{"formula": "ZrSnSe3S", "case": "freestanding sheet", "xc": "PBE", "work function [eV]": 5.80}
{"formula": "In2AlSb2As", "sg": "P3m1", "case": "neutral As-on-In antisite (next to 4 Sb), 24-atom cell, from the pure elements", "xc": "PBE", "remark": "doubtful: it includes the strain energy of another functional's geometry", "formation energy [eV]": 1.03}
{"formula": "Ba2Mn2OSe2F2", "sg": "I4/mmm, no. 139", "case": "(100) surface, 4.2-Å-thick slab", "xc": "revTPSS", "calculated band gap [eV]": 0.81}
{"formula": "aluminum tantalate (AlTaO4)", "sg": "C2/m, no. 12", "case": "(001) surface, 18.4-Å-thick slab", "xc": "HSE03", "calculated smallest direct gap [eV]": 5.311}
{"formula": "SnSiGe2", "sg": "Pm", "case": "neutral Si interstitial, 24-atom cell", "xc": "PBE", "density of states within about 0.4 eV of the Fermi level [states/eV per atom]": 0.166}
{"formula": "SnHfSi2O8", "sg": "Imm2", "xc": "PBE", "hole mass (harmonic mean over directions) [m_e]": 1.670, "highest zone-centre vibration of the computed cell [cm⁻¹]": 850.3}
{"formula": "tetragonal zirconia", "case": "(100) surface, 9.0-Å-thick slab", "xc": "PBE0@PBE", "calculated smallest direct gap [eV]": 5.708, "experiment": "ZrO2 (tetragonal, P42/nmc): smallest direct gap = 5.87 eV (film, nanostructure, 5 nm layers in Al2O3 nanolaminate, Al2O3 absorption subtracted, optical transmission and reflection)"}
{"formula": "body-centered cubic molybdenum", "case": "(111) surface, 3.6-Å-thick slab", "xc": "PBEsol", "density of states within about 0.2 eV of the Fermi level [states/eV per atom]": 1.872}
{"formula": "zinc-blende CdTe", "sg": "F-43m", "case": "(110) surface, 11.7 Å film", "xc": "PBE0@PBE", "ionization potential [eV]": 6.11, "experiment": "ionisation energy = 5.8 eV ((110) face)"}
{"formula": "BeCdZnSe3", "sg": "P3m1, no. 156", "case": "(11-20) surface, 5.9-Å-thick slab", "xc": "HSE06@PBE", "electron affinity [eV]": 3.50}
{"formula": "Fe3Sn", "sg": "Fm-3m", "case": "(110) surface, 6.3 Å film", "xc": "LDA", "density of states within about 0.2 eV of the Fermi level [states/eV per atom]": 1.042, "spin polarisation near the Fermi level [%]": -45.07, "largest spin moment on one atom [μB]": 2.520}
{"formula": "WMoS2Se2", "sg": "Pm, no. 6", "case": "freestanding sheet, 2 ML", "xc": "PBE+D3(BJ)", "cleavage energy [J/m2]": 0.60}